Simulation summary

rhombohedral Mg2Zn3S3Se2(11-20) (R3m, #160) (7.9 Å film) was studied in PW91, where its E_vac − E_CBM equals 3.16 eV.
tetragonal Al2PAs(100) (P-4m2, #115) (9.9 Å film) was studied in LDA, where its E_vac − E_CBM equals 4.72 eV.
A two-dimensional crystal of hexagonal hafnium diselenide (HfSe2) (P63/mmc, #194) (3 layers) was studied in r2SCAN, where its E_vac − E_CBM equals 5.63 eV.
rhombohedral Cd5S4Se(11-20) (R3m, #160) (6.2 Å film) was studied in PW91, where its E_vac − E_CBM equals 3.78 eV.
Within LDA, trigonal TiSiC2(11-20) (P3m1, #156) (9.7 Å film) is found to have an E_vac − E_CBM of 3.63 eV.
monoclinic Ga2Al2P3As(010) (Cm, #8) (9.8 Å film) was studied in r²SCAN+rVV10, where its E_vac − E_CBM equals 4.44 eV.
Within PBEsol, tetragonal germanium dioxide(100) (11.1 Å film) is found to have an E_vac − E_CBM of 6.29 eV.
Within PBE, orthorhombic BaSrF4(100) (Pmn21, #31) (8.0 Å film) is found to have an E_vac − E_CBM of 1.11 eV.
Within PBEsol, monoclinic K2BiSbTe4(010) (C2/m, #12) (11.2 Å film) is found to have an E_vac − E_CBM of 3.45 eV.
Within PBE, cubic TaCoSb(110) (F-43m, #216) (8.4 Å film) is found to have an E_vac − E_CBM of 4.50 eV.
trigonal Hg2SeTe(11-20) (P3m1, #156) (6.6 Å film) was studied in r2SCAN, where its E_vac − E_CBM equals 4.06 eV.
rhombohedral Al2CTe(11-20) (R3m, #160) (9.1 Å film) was studied in HSEsol, where its E_vac − E_CBM equals 3.78 eV.
A two-dimensional crystal of monoclinic BiSbTe3 (P2/m, #10) (1 layer) was studied in optB88-vdW, where its E_vac − E_CBM equals 4.47 eV.
The (001) surface of CsGaS2-mC16 (C2/c) (11.0 Å film) was studied in revPBE+D3(BJ), where its E_vac − E_CBM equals 2.29 eV.
cubic aluminum antimonide(110) (10.9 Å film) was studied in PBE, where its E_vac − E_CBM equals 4.26 eV. Experimentally, it has an electron affinity of 3.6 eV ((110) face, photoelectric threshold minus the band gap).
Within HSE06@PBE, trigonal GeSi2(11-20) (P3m1, #156) (3.9 Å film, hydrogen-capped) is found to have an E_vac − E_CBM of 2.60 eV.
hexagonal LiAgF2(11-20) (P63/mmc, #194) (5.9 Å film) was studied in PBEsol, where its E_vac − E_CBM equals 4.40 eV.
Within PBEsol, monoclinic SnGeTe2(010) (Cm, #8) (4.3 Å film) is found to have an E_vac − E_CBM of 3.95 eV.
orthorhombic barium iodide(001) (15.9 Å film) was studied in r2SCAN, where its E_vac − E_CBM equals 2.67 eV.
monoclinic Pb4S2SeTe(100) (C2/m, #12) (7.0 Å film) was studied in PBEsol, where its E_vac − E_CBM equals 4.85 eV.
A two-dimensional crystal of monoclinic BiSbSeTe2 (C2/m, #12) (3 layers) was studied in PBE0@PBE, where its E_vac − E_CBM equals 4.24 eV.
Within PBEsol, tetragonal Hg5S4Se(100) (I-4m2, #119) (4.2 Å film) is found to have an E_vac − E_CBM of 4.32 eV.
A (10-11) slab of trigonal titanium dioxide (TiO2) (P3121, #152) (7.8 Å film) was studied in HSE06, where its E_vac − E_CBM equals 4.05 eV. In the lab, TiO2 (rutile, P42/mnm) shows an electron affinity of 4 eV (single crystal, derived from Au barrier height, assuming effective mass 9 m0, Au Schottky barrier).
Within PBE+D3(BJ), a two-dimensional crystal of orthorhombic antimony phosphide (SbP) (Aem2, #39) (2 layers) (remark: doubtful) is found to have an E_vac − E_CBM of 3.75 eV.